First-principles data

With TASK, we obtain for Sr2ZrTiO6 (Fm-3m) a calculated band gap of 3.45 eV.
With rSCAN, we obtain for WY2O6 (Cmce) (in the Bi2WO6 lattice) a calculated band gap of 1.15 eV.
With PBE0@PBE, we obtain for ZnMgSe2 (P6_3mc) ((0001) biaxial strain, ε = +3.6%) a calculated band gap of 3.06 eV.
When In0.5Ga0.5N (alloy, wurtzite, P63mc) is measured, the band gap is 1.75 eV (film, 295 K, optical absorption). With HSE06@PBE, we obtain for GaInN2 (P3m1) a calculated band gap of 1.34 eV.
Calculations on GeSiO4 (I-4) ((110) biaxial strain, ε = -2.4%) with PBE0@PBE yield a calculated band gap of 7.58 eV.
As measured, unstrained Ni3Sn4 (C2/m) has a band gap of 0 eV (metallic, no gap). Calculations on Ni3Sn4 (C2/m) (+0.8% biaxial strain in the (010) plane) with DFT (PBE) yield a calculated band gap of 0.00 eV.
With HSE06@PBE, we obtain for SnZnCdGeO6 (R3) a calculated band gap of 3.17 eV.
Calculations on a two-dimensional structure of MoNbS4 (+2% in-plane uniaxial strain perpendicular to the shortest lattice vector) with DFT-LDA yield a calculated band gap of 0.00 eV.
Calculations on ZnCdO2 (P3m1) with HSE06 hybrid DFT yield a calculated band gap of 0.98 eV.
In the lab, unstrained MgSiN2 (wurtzite-type superstructure, orthorhombic, Pna21) shows a band gap of 5.6 eV (powder, X-ray absorption and emission spectroscopy). Calculations on orthorhombic MgSiN2 (Pna21) (+1.2% biaxial strain in the (010) plane) with PBE0@PBE yield a calculated band gap of 6.06 eV.
With RPBE, we obtain for Sn5Si3 (P3m1) a calculated band gap of 0.00 eV.
Calculations on Hf4Se7Te (Cm) with HSE06 hybrid DFT yield a calculated band gap of 0.62 eV.
With DFT (PBEsol), we obtain for Y3LaO6 (Cm) ([001] axis strained uniaxially by -0.8%) a calculated band gap of 4.01 eV.
With revPBE, we obtain for SnHfZrPb3O9 (Pm) ([100] axis strained uniaxially by +0.5%) a calculated band gap of 2.83 eV.
Measurements on SnO2 (tetragonal, P42/mnm) find a band gap of 3.54 eV (300 K). Calculations on anatase-type SnO2 with DFT (PBE) yield a calculated band gap of 1.57 eV.
When unstrained InPO4 (orthorhombic, Cmcm) is measured, the band gap is 4.5 eV. With PBE0@PBE, we obtain for InPO4 (Pnma) (+2.4% [010] uniaxial strain, lateral dimensions fixed) a calculated band gap of 5.47 eV.
With HSE06 hybrid DFT, we obtain for a sheet of BN (+2% biaxial strain in its plane) a calculated band gap of 5.69 eV.
Calculations on SnTiSr2O6 (Fm-3m) (under an applied pressure of 1.5 GPa) with DFT (PBEsol) yield a calculated band gap of 3.08 eV.
Calculations on YLaO3 (P3m1) with GW (G₀W₀@PBE) yield a calculated band gap of 5.66 eV.
As measured, BP (F-43m) has a band gap of 2.2 eV (powder, optical spectroscopy). With r2SCAN+rVV10, we obtain for BP (P6_3/mmc) (remark: doubtful: the gap is so narrow that the bands may be crossed or inverted) a calculated band gap of 0.13 eV.
Calculations on O3-CrKS2 (AFM, alternating (0001) planes) with DFT (PBE) yield a calculated band gap of 1.41 eV.
With HSE06 hybrid DFT, we obtain for TiHf2SiO8 (Cmm2) a calculated band gap of 3.67 eV.
In experiments on MgO (Fm-3m), the band gap is 7.6 eV. With HSE03, we obtain for MgO a calculated band gap of 5.89 eV.
With HSE06@PBE, we obtain for elpasolite InKCs2F6 a calculated band gap of 7.61 eV.
Calculations on BeZnS2 (P3m1) (+1.5% biaxial strain in the (0001) plane) with GW (G₀W₀@PBE) yield a calculated band gap of 4.41 eV.
With HSE06@PBE, we obtain for MgCdSn2O6 (R3) (-0.75% biaxial strain in the (10-10) plane) a calculated band gap of 3.37 eV.
With DFT (PBE), we obtain for mu-Ni6Nb7 a calculated band gap of 0.00 eV.
With DFT (PBE), we obtain for Sn2Zn3Pt3 (R3m) a calculated band gap of 0.00 eV.
Calculations on ZnMg3O4 (P-6m2) with DFT (PBE) yield a calculated band gap of 2.33 eV.
Calculations on In3GaSe3S (P3m1) (at 2 GPa) with DFT-LDA yield a calculated band gap of 0.34 eV.
Calculations on β-Y2Si2O7 ([010] axis strained uniaxially by +1.5%) with PBE0@PBE yield a calculated band gap of 7.29 eV.
Calculations on In2PAs (P3m1) with HSE06 hybrid DFT yield a calculated band gap of 0.99 eV.